With r2SCAN+U, we obtain for AcNiRuO6 in P312 a dE_g/dP of 2.5 meV/GPa, a calculated derivative of the band gap with respect to ln V of -0.37 eV, a calculated volume deformation potential of the minimum direct band gap of -0.39 eV, a slope of ln(magnetic moment) vs. ln(volume) of 0.15 and a bulk modulus of 148 GPa.

Calculations on Sr4TeSe3 in P2/c, monoclinic with r2SCAN+rVV10 yield a dE_g/dP of -53.4 meV/GPa, a calculated derivative of the band gap with respect to ln V of 2.33 eV, a calculated volume deformation potential of the minimum direct band gap of 2.33 eV and a bulk modulus of 43.7 GPa.

With r2SCAN+rVV10, we obtain for Nb3TeCl7 in P-3m1 a dE_g/dP of -8.1 meV/GPa, a calculated derivative of the band gap with respect to ln V of 0.20 eV, a calculated volume deformation potential of the minimum direct band gap of 0.20 eV and a bulk modulus of 25.0 GPa.

Calculations on the iron gallium fluoride FeGa2F9 in P-3m1, trigonal with r2SCAN+U yield a dE_g/dP of 3.0 meV/GPa, a calculated derivative of the band gap with respect to ln V of -0.37 eV, a calculated volume deformation potential of the minimum direct band gap of -0.40 eV, a slope of ln(magnetic moment) vs. ln(volume) of 0.01 and a bulk modulus of 123 GPa.

With r2SCAN, we obtain for the strontium fluoride SrF2 in Pnma, orthorhombic a dE_g/dP of 96.1 meV/GPa, a calculated derivative of the band gap with respect to ln V of -7.05 eV, a calculated volume deformation potential of the minimum direct band gap of -7.05 eV and a bulk modulus of 73.4 GPa. In the lab, it shows a bulk modulus of 74 GPa (powder, diamond-anvil X-ray diffraction).

With r2SCAN+rVV10, we obtain for CrSeS in P-6m2, hexagonal a dE_g/dP of 21.9 meV/GPa, a calculated derivative of the band gap with respect to ln V of -0.68 eV, a calculated volume deformation potential of the minimum direct band gap of -0.77 eV, a slope of ln(magnetic moment) vs. ln(volume) of 0.65 and a bulk modulus of 30.9 GPa.

Calculations on C11H9CuIN3O in P-1, triclinic with r2SCAN+rVV10 yield a dE_g/dP of -109 meV/GPa, a calculated derivative of the band gap with respect to ln V of 1.22 eV, a calculated volume deformation potential of the minimum direct band gap of 1.12 eV and a bulk modulus of 11.2 GPa.

Calculations on the thallium cadmium iodide Tl3Cd2I7 in Pbam, orthorhombic with r2SCAN+rVV10 yield a dE_g/dP of -141 meV/GPa, a calculated derivative of the band gap with respect to ln V of 2.40 eV, a calculated volume deformation potential of the minimum direct band gap of 1.34 eV and a bulk modulus of 17.0 GPa.

Calculations on the calcium manganese chloride CaMn5Cl12 in C2/m, monoclinic with r2SCAN+U+rVV10 yield a dE_g/dP of -66.6 meV/GPa, a calculated derivative of the band gap with respect to ln V of 1.33 eV, a slope of ln(magnetic moment) vs. ln(volume) of 0.01 and a bulk modulus of 19.9 GPa.

With r2SCAN, we obtain for Sr3GeN3 in R-3 a dE_g/dP of -12.9 meV/GPa, a calculated derivative of the band gap with respect to ln V of 0.90 eV, a calculated volume deformation potential of the minimum direct band gap of -0.47 eV and a bulk modulus of 69.5 GPa.

With r2SCAN+U, we obtain for the lanthanum chromium fluoride LaCrF7 in P21/c, monoclinic a dE_g/dP of -9.0 meV/GPa, a calculated derivative of the band gap with respect to ln V of 0.34 eV, a calculated volume deformation potential of the minimum direct band gap of 0.34 eV, a slope of ln(magnetic moment) vs. ln(volume) of 0.08 and a bulk modulus of 37.8 GPa.

Calculations on ZnSbF5 in Cc, monoclinic with r2SCAN yield a dE_g/dP of 62.9 meV/GPa, a calculated derivative of the band gap with respect to ln V of -1.03 eV, a calculated volume deformation potential of the minimum direct band gap of -0.36 eV and a bulk modulus of 16.4 GPa.

With r2SCAN+rVV10, we obtain for GaAlSb2 in R3m a dE_g/dP of 83.6 meV/GPa, a calculated derivative of the band gap with respect to ln V of -4.74 eV, a calculated volume deformation potential of the minimum direct band gap of -4.74 eV and a bulk modulus of 56.6 GPa.

Calculations on Ruddlesden-Popper K3Zn2F7 with r2SCAN yield a dE_g/dP of 27.4 meV/GPa, a calculated derivative of the band gap with respect to ln V of -1.73 eV, a calculated volume deformation potential of the minimum direct band gap of -3.83 eV and a bulk modulus of 63.0 GPa.

With r2SCAN, we obtain for MoB2O6 in Ibam, orthorhombic a dE_g/dP of -9.7 meV/GPa, a calculated derivative of the band gap with respect to ln V of 0.59 eV, a calculated volume deformation potential of the minimum direct band gap of 0.55 eV and a bulk modulus of 60.9 GPa.

Calculations on the iron oxide Fe11O12 in P-1, triclinic with r2SCAN+U yield a dE_g/dP of -9.3 meV/GPa, a calculated derivative of the band gap with respect to ln V of 1.58 eV, a slope of ln(magnetic moment) vs. ln(volume) of 0.12 and a bulk modulus of 171 GPa.

Calculations on HfTiFe2Ir2Al2 in P-4m2, tetragonal with r2SCAN yield a dE_g/dP of 4.3 meV/GPa, a calculated derivative of the band gap with respect to ln V of -0.95 eV, a calculated volume deformation potential of the minimum direct band gap of -0.99 eV and a bulk modulus of 222 GPa.

Calculations on AgScP2Se6 in P-31c, trigonal with r2SCAN+rVV10 yield a dE_g/dP of -82.1 meV/GPa, a calculated derivative of the band gap with respect to ln V of 1.97 eV, a calculated volume deformation potential of the minimum direct band gap of 1.51 eV and a bulk modulus of 24.0 GPa.

Calculations on the thallium vanadium sulfide TlV5S8 in Cm, monoclinic with r2SCAN yield a dE_g/dP of -7.1 meV/GPa, a calculated derivative of the band gap with respect to ln V of 0.46 eV, a calculated volume deformation potential of the minimum direct band gap of -0.30 eV, a slope of ln(magnetic moment) vs. ln(volume) of 0.47 and a bulk modulus of 65.1 GPa.

Calculations on K4GeO4 in P-1 with r2SCAN yield a dE_g/dP of 109 meV/GPa, a calculated derivative of the band gap with respect to ln V of -4.33 eV, a calculated volume deformation potential of the minimum direct band gap of -4.73 eV and a bulk modulus of 39.6 GPa.

Calculations on C10H10N4OS in P-1 with r2SCAN+rVV10 yield a dE_g/dP of -126 meV/GPa, a calculated derivative of the band gap with respect to ln V of 1.63 eV, a calculated volume deformation potential of the minimum direct band gap of 1.30 eV and a bulk modulus of 12.9 GPa.

Calculations on hexagonal RbZnF3 in P63/mmc with r2SCAN yield a dE_g/dP of 48.9 meV/GPa, a calculated derivative of the band gap with respect to ln V of -3.30 eV, a calculated volume deformation potential of the minimum direct band gap of -3.30 eV and a bulk modulus of 67.5 GPa.

With r2SCAN+U, we obtain for ZnCoP2O7 in C2, monoclinic a dE_g/dP of -5.4 meV/GPa, a calculated derivative of the band gap with respect to ln V of 0.73 eV, a calculated volume deformation potential of the minimum direct band gap of 0.65 eV, a slope of ln(magnetic moment) vs. ln(volume) of 0.00 and a bulk modulus of 136 GPa.

Calculations on Pb4O(PO4)2 in P21/c, monoclinic with r2SCAN yield a dE_g/dP of 7.7 meV/GPa, a calculated derivative of the band gap with respect to ln V of -0.25 eV and a bulk modulus of 32.2 GPa.